Computed values

| Formula | Space group | Method | Remark | B/G ratio | P-wave velocity V_P [km s⁻¹] | S-wave velocity V_S [km s⁻¹] | Mean sound velocity v_m [km s⁻¹] | Θ_D [K] | Minimum lattice thermal conductivity [W m⁻¹ K⁻¹] | expt. |
|---|---|---|---|---|---|---|---|---|---|---|
| tetragonal Nb5MoSb2 | P-4m2 | r2SCAN meta-GGA | metallic, and in good metals electrons carry most of the heat | 1.95 | 5.89 | 3.25 | 3.62 | 411 | 1.0 | - |
| orthorhombic TbCoGe | Pnma | r2SCAN meta-GGA | metallic, and in good metals electrons carry most of the heat | 1.29 | 4.10 | 2.53 | 2.80 | 319 | 0.75 | - |
| trigonal FeBPO4(OH)2 | P3_221 | r2SCAN+U | - | 2.47 | 6.81 | 3.49 | 3.91 | 551 | 1.7 | - |
| triclinic Mn3Fe2Sb(PO4)6 | P1 | r2SCAN+U | - | 3.02 | 7.05 | 3.38 | 3.80 | 490 | 1.4 | - |
| Sr2GeSe2S2 | P21/m | r2SCAN+rVV10 | - | 1.91 | 3.94 | 2.19 | 2.44 | 244 | 0.52 | - |
| Ti | Cmcm | r2SCAN meta-GGA | metallic, and in good metals electrons carry most of the heat | 2.09 | 6.00 | 3.24 | 3.62 | 417 | 1.0 | Ti (P63/mmc): transverse speed of sound 3.1 km/s, mean speed of sound 3.539 km/s (polycrystal, 298 K, Debye average of ultrasonic velocities); Ti (hcp, P63/mmc): Debye temperature 420 K (determined near 4 K); Ti (phase not stated): longitudinal speed of sound 6070 m/s (polycrystal, 293 K, isotropic, unbounded solid) |
| tetragonal CaLa2GaO | P4/mmm | r2SCAN meta-GGA | metallic, and in good metals electrons carry most of the heat | 1.66 | 4.65 | 2.69 | 2.98 | 308 | 0.67 | - |
| orthorhombic CdGaON | Pca2_1 | r2SCAN meta-GGA | - | 2.79 | 5.78 | 2.85 | 3.20 | 400 | 1.1 | - |
| hexagonal Sc3MnAl3Si2 | P-62m | r2SCAN meta-GGA | metallic, and in good metals electrons carry most of the heat | 1.33 | 7.61 | 4.67 | 5.15 | 596 | 1.4 | - |
| cubic CaMn3Sn4O12 | Im-3 | r2SCAN+U | - | 2.10 | 7.07 | 3.82 | 4.26 | 555 | 1.6 | - |
| rhombohedral NaNdS2 | R-3m | r2SCAN meta-GGA | - | 1.54 | 4.61 | 2.72 | 3.01 | 309 | 0.66 | - |
| AgInCr4S8 thiospinel | - | r2SCAN meta-GGA | - | 2.53 | 5.64 | 2.87 | 3.21 | 357 | 0.88 | - |
| orthorhombic RhPtB | Pmn2_1 | r2SCAN meta-GGA | metallic, and in good metals electrons carry most of the heat | 3.66 | 5.00 | 2.24 | 2.52 | 324 | 0.98 | - |
| orthorhombic Ni2SiP | Pbca | r2SCAN meta-GGA | metallic, and in good metals electrons carry most of the heat | 2.26 | 6.81 | 3.59 | 4.02 | 518 | 1.5 | - |
| La5SnGe2 | I4/mcm | r2SCAN meta-GGA | metallic, and in good metals electrons carry most of the heat | 1.72 | 3.61 | 2.07 | 2.30 | 216 | 0.43 | - |
| monoclinic VW2Mo2 | C2/m | r2SCAN meta-GGA | metallic, and in good metals electrons carry most of the heat | 2.21 | 5.78 | 3.07 | 3.43 | 412 | 1.1 | - |
| tetragonal Hf2Pd9Ag | P4/mmm | r2SCAN meta-GGA | metallic, and in good metals electrons carry most of the heat | 2.62 | 4.59 | 2.31 | 2.59 | 308 | 0.82 | - |
| trigonal K4MnMo4O15 | P-3 | r2SCAN+U | - | 2.20 | 4.27 | 2.27 | 2.54 | 301 | 0.78 | - |
| clinopyroxene CaMgGe2O6 | - | r2SCAN meta-GGA | - | 1.81 | 6.56 | 3.70 | 4.12 | 537 | 1.5 | - |
| rhombohedral La4Ni3Pb4 | R3 | r2SCAN meta-GGA | metallic, and in good metals electrons carry most of the heat | 2.98 | 2.94 | 1.41 | 1.59 | 159 | 0.36 | - |
| tetragonal HfTiSnO6 | P4_2nm | r2SCAN meta-GGA | - | 2.07 | 7.24 | 3.92 | 4.37 | 574 | 1.6 | - |
| SrCeN2 | R-3m | r2SCAN meta-GGA | - | 1.95 | 5.81 | 3.21 | 3.57 | 413 | 1.0 | - |
| orthorhombic Hf2Ni3Si4 | Cmce | r2SCAN meta-GGA | metallic, and in good metals electrons carry most of the heat | 1.84 | 6.07 | 3.41 | 3.79 | 477 | 1.3 | - |
| η-W4Co2C | - | r2SCAN meta-GGA | metallic, and in good metals electrons carry most of the heat | 2.05 | 5.77 | 3.14 | 3.50 | 447 | 1.2 | - |
| Sr2Co(OH)6 | P21/c | r2SCAN+U | - | 1.85 | 5.08 | 2.85 | 3.17 | 445 | 1.3 | - |
| trigonal In2Ga4O9 | P-3c1 | r2SCAN meta-GGA | - | 2.50 | 6.89 | 3.52 | 3.94 | 534 | 1.6 | - |
| NbRh | P4/mmm | r2SCAN meta-GGA | metallic, and in good metals electrons carry most of the heat | 2.94 | 5.76 | 2.79 | 3.13 | 373 | 1.0 | - |
| tetragonal La5Ag2In | I4/mcm | r2SCAN meta-GGA | metallic, and in good metals electrons carry most of the heat | 2.97 | 2.98 | 1.44 | 1.61 | 152 | 0.33 | - |
| monoclinic Ti3TaMn | C2/m | r2SCAN meta-GGA | metallic, and in good metals electrons carry most of the heat | 2.77 | 5.33 | 2.63 | 2.95 | 351 | 0.94 | - |
| SnSbAs | Imm2 | r2SCAN+rVV10 | metallic, and in good metals electrons carry most of the heat | 2.06 | 3.73 | 2.02 | 2.26 | 226 | 0.49 | - |
| orthorhombic Cr5Ga | Cmmm | r2SCAN meta-GGA | - | 0.97 | 6.20 | 4.09 | 4.47 | 562 | 1.4 | - |
| triclinic C18H12N6NiS4 | P-1 | r2SCAN+rVV10 | - | 2.84 | 3.75 | 1.84 | 2.06 | 267 | 0.78 | - |